First-principles data

With r²SCAN+U+rVV10, we obtain for CrAsO3 [P-31c, No. 163] a calculated density of 4.50 g/cc and a ΔE vs. competing phases of -2 meV/atom.
Calculations on TiRu2Sb [I4/mmm, No. 139] with PBE yield a magnetic moment per atom of 0.2 μB/atom.
With HSE06, we obtain for Ag5RbS3 [P4/nbm, No. 125] a computed VBM–CBM gap of 0.3 eV.
With r²SCAN, we obtain for PaThN2 [R-3m, No. 166] an enthalpy of formation of -1.8 eV/atom.
With r²SCAN+U+rVV10, we obtain for Re2NiO8 [C2/m, No. 12] a magnetic moment per atom of 0.2 μB/atom.
With r²SCAN, we obtain for ScRbO2 [P63/mmc, No. 194] (spin-unpolarized) a V/N of 15 A^3/atom. Experiment gives ScRbO2 (P63/mmc) a volume of 14.63 Å³/atom (diffraction).
Calculations on Zn2Pd2Ba [I4/mmm, No. 139] with r²SCAN yield a magnetic moment per atom of 0.0 μB/atom.
Calculations on HfIrGe [P-62m] with r²SCAN yield a magnetic moment per atom of 0.0 μB/atom.
Calculations on KF·2H2O [Pmc21, No. 26] with HSE06 yield a computed VBM–CBM gap of 7.3 eV.
Calculations on Ir3SeBr7 [P3m1, No. 156] with r²SCAN+rVV10 yield a magnetic moment per atom of 0.0 μB/atom.
Calculations on Co2O(PO4) [Imma] with r²SCAN+U yield a calculated density of 4.32 g/cc and a ΔE vs. competing phases of 41 meV/atom.
Calculations on Ga4TlAsP4 [I-4, No. 82] with r²SCAN+rVV10 yield a magnetic moment per atom of 0.0 μB/atom.